DFT results

compound; symmetry; case; measured; method; volume [Å³/atom]
Zr4CP3; Pm-3m; -; -; PET-OMAD-S (machine-learned potential); 16.7
zinc-blende ZnTe; -; -; volume = 28.08 Å³/atom (diffraction); PET-MAD-S 1.6 (machine-learned potential); 28.5
CuCdAs (copper cadmium arsenide); P6_3mc; -; -; PET-MAD-S 1.6 (machine-learned potential); 21.0
intermetallic RhCu8; I4/mmm; -; -; PBEsol; 11.6
Ta2NbRuN4; Pmm2; -; -; r2SCAN; 10.7
CsAu2PSe4; I222; under 1.5 GPa pressure; -; r2SCAN; 29.0
CsGaH4; F-43m; -; -; PET-OMAD-S (machine-learned potential); 19.1
tetragonal WO3; P4/nmm; -; volume = 13.83 Å³/atom (diffraction); vdW-DF3-opt1; 14.0
BaPdZn2Si (barium palladium zinc silicide); I4mm; -; -; HSE06; 21.0
1T-HfSe2; P-3m1; (0001) biaxial strain, ε = -2.4%; -; r2SCAN+D3(BJ); 24.3
InPO2; R-3m; -; -; r2SCAN-L; 14.1
Cu2Ga2Se3S; C2; -; -; r2SCAN+rVV10; 20.7
N2H8AtCl; F-43m; under 1.5 GPa pressure; -; PET-MAD-S 1.6 (machine-learned potential); 11.4
chalcopyrite LiGaSe2; -; -; LiGaSe2 (Pna21): volume = 22.98 Å³/atom (diffraction); WC; 23.4
intermetallic MnNi3Ga2; P-3m1; (0001) biaxial strain, ε = +1.5%; -; r2SCAN+rVV10; 12.1
PdPbF6 (palladium lead fluoride); R-3m; -; -; PBEsol; 13.3
intermetallic Ta6NiPt; Pm-3; -; -; M06-SX; 16.8
CsK2I3 (cesium potassium iodide); P-3m1; -; -; PET-OMAD-S (machine-learned potential); 46.8
CsRbK2I4 (cesium rubidium potassium iodide); P2/m; -; -; LDA; 44.1
ZrTeS4; C2/m; -; -; rVV10; 24.2
AgC2N3; Pnma; -; volume = 14.53 Å³/atom (diffraction); PBEsol; 15.3
intermetallic NiCuIn; F-43m; -; -; WC; 16.0
BeZnTe2 (beryllium zinc telluride); P-4m2; -0.75% [001] uniaxial strain; -; PBEsol; 24.9
polar orthorhombic HfO2; Pca2_1; under 2.5 GPa pressure; HfO2 (P21/c) at ambient pressure: volume = 11.53 Å³/atom (diffraction); PBEsol; 10.8